Computed values

rhombohedral Mn(CO3)2 (manganese(IV) carbonate) in R-3, rhombohedral by r2SCAN+U+rVV10 -> E_above_hull 59 meV/atom, volumetric mass density 3.23 g cm⁻³
enargite AsCu3S4 (010), CuAsS2 termination above Cu2S2 by DFT (r2SCAN) -> outward relaxation of surface As atoms relative to the slab center 0.25 Å, outward relaxation of surface Cu atoms relative to the slab center -0.56 Å
SrCa2O3 in P-3m1, Li on Ca's site, in the growth that favours it most by r2SCAN with HSE06 band edges (remark: further charges may be stable) -> formation energy at the VBM for charge state +1 2.18 eV, formation energy at the VBM for charge state 0 1.67 eV, formation energy at the VBM for charge state -1 2.66 eV
tetragonal SbSmTe (101) in P4/nmm, tetragonal, Te termination above Sb by r2SCAN+rVV10 -> outward relaxation of surface Te atoms relative to the slab center 0.09 Å
Ca in Im-3m, (110) surface, ending in Ca over Ca by DFT (r2SCAN) -> WF 2.89 eV [experiment: Ca (Fm-3m): work function = 2.87 eV]
corundum (alumina), nitrogen–zinc defect pair (N_O–Zn_Al) by PBE0 (remark: the host may rearrange around N_O–Zn_Al(+3)) -> binding energy of the complex for (N_O-Zn_Al)^{3+} formed from N_O^{3+} + Zn_Al^{0} (positive = bound) 2.11 eV
rhombohedral As3Hf2NaO12 in R-3c, rhombohedral, fluorine dopant on an oxygen site (F_O), crystallographic site 36f, atomic coordinates (0.02, 0.18, 0.92) by hybrid DFT (HSE06) -> trap level Et − Ev (+/-) 3.19 eV, trap depth Ec − Et (+/-) 3.01 eV
tetragonal AsFSrZn in P4/nmm, tetragonal, vacant arsenic site (Va_As), under the most favorable growth conditions for the defect by r2SCAN with HSE06 band edges -> formation energy at the VBM for charge state +1 0.42 eV, formation energy at the VBM for charge state 0 1.91 eV